DFT results

With r2SCAN+rVV10, we obtain for tetragonal silver indium selenide a V/N of 27.6 Å3/atom. When AgInSe2 (I-42d) is measured, the volume is 27.00 Å³/atom (diffraction).

Calculations on hexagonal MoOsB$_2$C (space group #186) with PBE yield a V/N of 9.6 Å3/atom.

With r2SCAN, we obtain for orthorhombic LiBiO$_2$ (space group #31) a V/N of 14.6 Å3/atom. Measurements on LiBiO2 (Ibam) find a volume of 14.51 Å³/atom (diffraction).

Calculations on orthorhombic CsRbF$_2$ (space group #59) with r2SCAN yield a V/N of 24.4 Å3/atom.

With r2SCAN, we obtain for CuPt-ordered Ga2SbAs (space group R3m) a V/N of 25.8 Å3/atom.

Calculations on orthorhombic NaSbSCl$_2$ (space group #63) with r2SCAN yield a V/N of 31.5 Å3/atom.

With r2SCAN+rVV10, we obtain for Ba2Pt (space group R-3m) a V/N of 44.4 Å3/atom.

Calculations on rubidium lithium actinium fluoride (RbLi2AcF6) (space group P4/mmm) with r2SCAN yield a V/N of 12.3 Å3/atom.

Calculations on monoclinic Cs$_4$SnSiP$_4$ (space group #5) with r2SCAN+rVV10 yield a V/N of 38.7 Å3/atom.

Calculations on ZnB2N2 (space group P-3m1) with r2SCAN+rVV10 yield a V/N of 10.4 Å3/atom.

Calculations on tetragonal barium tetrafluorostannate (space group #129) with r2SCAN+rVV10 yield a V/N of 16.7 Å3/atom.

With r2SCAN, we obtain for orthorhombic NiTh$_2$N$_3$ (space group #71) a V/N of 14.2 Å3/atom.

Calculations on orthorhombic KPb$_2$ (space group #74) with r2SCAN yield a V/N of 36.1 Å3/atom. In the lab, KPb2 (P63/mmc) shows a volume of 34.44 Å³/atom (diffraction).

Calculations on hexagonal Ag$_3$O (space group #182) with r2SCAN yield a V/N of 15.9 Å3/atom. In experiments on Ag3O (P-31m), the volume is 15.16 Å³/atom (diffraction).

With r2SCAN, we obtain for NaAu(SO4)2 (space group P21/c) a V/N of 13.7 Å3/atom. In the lab, it shows a volume of 13.67 Å³/atom (diffraction).

Calculations on orthorhombic SbO(AsO$_4$) (space group #19) with r2SCAN+rVV10 yield a V/N of 14.0 Å3/atom. Experiment gives it a volume of 14.04 Å³/atom (diffraction).